Task: estimate the DFT (r2SCAN) result for ZnEuSi in P6_3/mmc.
Answer: volume 22.0 Å³ per atom
Measurements on it find a volume of 23.02 Å³/atom (diffraction).

Task: estimate the DFT (PBE) result for Ni2Ce3B2N3 in I4/mmm.
Answer: largest atomic moment 0.27 μB, magnetisation 0.00 T, size of the spin polarisation at Fermi level 0.0 % and lead of parallel spins over the best other order -1 meV per magnetic atom

Task: estimate the DFT (PBE) result for MoCl3·H2O in P-1.
Answer: formation energy -1.00 eV per atom

Task: estimate the r²SCAN+U result for Fe4MnKRbO9 in P-1.
Answer: formation energy -1.78 eV per atom

Q: What does rev-vdW-DF2 give for SnBi2Se4 in R-3m?
A: The volume is 28.5 Å³ per atom.

Q: What does r²SCAN+rVV10 give for TiCs2S3 in Cmcm?
A: The calculated gap's slope with the logarithm of the volume is 1.71 eV, the gap's slope with pressure is -58.7 meV per GPa and the calculated least direct gap's slope with the logarithm of the volume is 1.72 eV.

Q: What does DFT (r2SCAN) give for PtMnF6 in R-3?
A: The shear modulus is 22 GPa and the Young's modulus is 52 GPa.

Q: What does DFT (r2SCAN) give for CuLaS2 in P2_1/c?
A: The electronic permittivity by r2SCAN is 8.24.